First-principles data

| crystal | space group | system | theory | remark | result | observed |
|---|---|---|---|---|---|---|
| Te | P3_121, No. 152 | (0001) slab, 8.0 Å film | SCAN | - | WF 4.7 eV | Te (P3121): work function 4.95 eV |
| MnBiInTe4 | R3m | - | PBE+D3(BJ) | - | a-axis length 4.196 Å; unit-cell parameter c 40.16 Å; density ρ 7.233 g/cm³; mean nearest-neighbor separation 2.910 Å; average interlayer spacing 13.39 Å | - |
| LaPtGe | I4_1md, No. 109 | (1 1 0) slab, 4.5 Å film | r2SCAN+SOC | - | WF 3.0 eV | - |
| Pb3C2Ge | P3m1 | neutral Pb vacancy (next to 3 C), 24-atom cell | DFT (PBE) | - | mean outward NN displacement Δr around the defect 0.115 Å; maximum host-atom displacement 0.523 Å | - |
| Sr2Si | Pnma, No. 62 | (0 1 0) slab, 5.1 Å film | RPBE | doubtful: it includes the strain energy of another functional's geometry | surface energy 0.5 J/m2 | - |
| ZnSiO3 | Cm | neutral O vacancy (site 4 of 6), 40-atom cell | DFT (PBE) | doubtful: the cells may differ in a second way, such as a distortion that only some of them made, so their differences needn't come from the stated change | mean outward NN displacement Δr around the defect -0.212 Å; maximum host-atom displacement 0.379 Å | - |
| NbSTe | R3m, No. 160 | sheet, 3 layers | DFT (PBE) | - | electronic DOS in a window of about ±0.2 eV centered on the Fermi energy 1.061 states/eV per atom | - |
| Ge3Si2C | P3m1, No. 156 | (11-20) slab, 7.4 Å film | DFT (PBEsol) | - | ionization potential 4.7 eV | - |
| ordered Sc0.875Al0.125N | C2/m, No. 12 | neutral vacancy on the Sc sublattice (V(Sc)) (site 1 of 4), 32-atom cell | r2SCAN meta-GGA | doubtful: the moment doesn't fit the electron count, so bands are partly filled on this k-mesh | M_tot per cell 1.272 Bohr magnetons; largest local magnetic moment (spin contribution) 0.244 Bohr magnetons | - |
| orthorhombic PtSi | Pnma | (010) surface, 5.4 Å film | DFT (PBEsol) | - | WF 4.9 eV | PtSi (Pnma): work function 5.4 eV (300 K) |
| ordered Ga0.75Al0.25P | P3m1, No. 156 | neutral vacancy on the P sublattice (V(P)) (site 2 of 4), 32-atom cell | PBE+D3(BJ) | doubtful | M_tot per cell 0.224 Bohr magnetons; largest local magnetic moment (spin contribution) 0.057 Bohr magnetons | - |
| YSc3O6 | R3, No. 146 | - | DFT-LDA | - | V/N 12 Å3/atom | - |